Simulation summary

[GGA-PBEsol] WC-type molybdenum mononitride, (11-20)-oriented surface, thickness t = 8.6 Å: workfunction = 4.42 eV; vs expt.: MoN (phase not stated): work function 5.33 eV (capacitor top electrode material)
[GGA-PBEsol] SnGeN2 (Ima2), (010) surface, 3.9 Å film (remark: doubtful: it includes the strain energy of another functional's geometry): γ_surf = 1.18 J/m^2
[r²SCAN] barium lead oxide (#74): ρ = 8.224 g/cm³, average nearest-neighbor distance = 2.278 angstrom, unit cell dimension a = 6.053 angstrom, length of lattice vector b = 8.546 angstrom, c = 6.128 angstrom, average nearest-neighbor distance around Pb (CN = 6) = 2.176 angstrom; vs expt.: a = 6.02, b = 6.063, c = 8.501 Å (orthorhombic distorted perovskite, ceramic, 300 K, Ibmm setting, X-ray powder diffraction, on the paper's own axes); BaPbO3 (perovskite type): density 8.352 g/cm³ (X-ray cell volume)
[r²SCAN] ordered Si0.5Ge0.25Sn0.25 (#160), (11-20)-oriented surface, 8.2 Å layer with hydrogen surface passivation: ionization potential = 4.76 eV
[GGA-PBEsol] Pb3 Sn1, (0001) film, ≈11 Å thick, Pb → Ge substitution at the outermost Pb sites: mean density of states in a window of roughly ±0.2 eV centred on E_F = 0.515 states/eV per atom
[GGA-PBE] BCT-zinc monoxide, neutral O-site vacancy (VO), supercell of 32 atoms: average outward relaxation of the first-neighbor shell around the defect = -0.175 angstrom, largest atomic shift in the host crystal = 0.217 angstrom
[GGA-PBE] LaIrSi-type BaPtAs, (0 0 1)-oriented surface, thickness t = 6.8 Å: workfunction = 3.32 eV
[MACE-MPA-0 (machine-learned potential)] Co1 Ni1 Ru1 (#11): frequency of the lowest Γ-point optical mode (negative values denote imaginary frequencies) = 100.3 1/cm